Q: What does r2SCAN+D3(BJ) give for a nanosheet of As₂Te₃?
A: The IP is 4.81 eV.

Q: What does RPBE give for a nanosheet of InTeI (+0.75% uniaxial strain along a shortest lattice vector)?
A: The IP is 6.02 eV.

Q: What does PET-MAD-S 1.6 (machine-learned potential) give for wurtzite InAs (P6₃mc)?
A: The transverse elastic wave velocity in the polycrystal is 2.201 km/s and the θD from elastic constants is 239.7 K.
As measured, InAs (F-43m) has a transverse speed of sound of 2.35 km/s. As measured, InAs (zincblende, F-43m) has a Debye temperature of 251 K (calorimetric, low-temperature limit).

Task: estimate the DFT (PBE) result for full-Heusler LiIrGa₂.
Answer: mean atomic volume 14.2 A^3/atom
Experimentally, it has a volume of 13.53 Å³/atom (diffraction).